DFT results

Cl1 Rb1 (R-3m, #166) / WC / theoretical band gap Eg: 4.97 eV [observed: Cl1 Rb1 (NaCl type, Fm-3m): band gap = 8.2 eV]
ordered AlSb0.5P0.5 (P-4m2, #115) / GW (G₀W₀@PBEsol) / theoretical band gap Eg: 1.09 eV
zinc-blende BAs, +2.4% uniaxial deformation along [001] / GFN1-xTB (tight binding) / theoretical band gap Eg: 1.12 eV [observed: unstrained BAs (cubic (zinc blende), F-43m): band gap = 1.82 eV (single crystal, 300 K, UV-visible absorption)]
rhombohedral BaTiO3 (R3m), at 5 GPa / DFT (PBEsol) / theoretical band gap Eg: 2.03 eV [observed: BaTiO3 (P4mm) at ambient pressure: band gap = 3.55 eV (polycrystal, optical band gap)]
Ga3 Ni1 Ru2 (P-3m1, #164) / DFT-LDA / theoretical band gap Eg: 0.00 eV
Ba1 Mg2 Sb2 (P-3m1, #164), +1.6% (0001) biaxial strain, out-of-plane dimension fixed / HSE06@PBE / theoretical band gap Eg: 1.36 eV
CsSbF6 (R-3), on the lattice of CsBrF6 / PBE0@PBE / theoretical band gap Eg: 8.44 eV
anatase TiO2 (I41/amd) / GW (G₀W₀@PBE) / theoretical band gap Eg: 3.58 eV [observed: band gap = 3.2 eV (anatase)]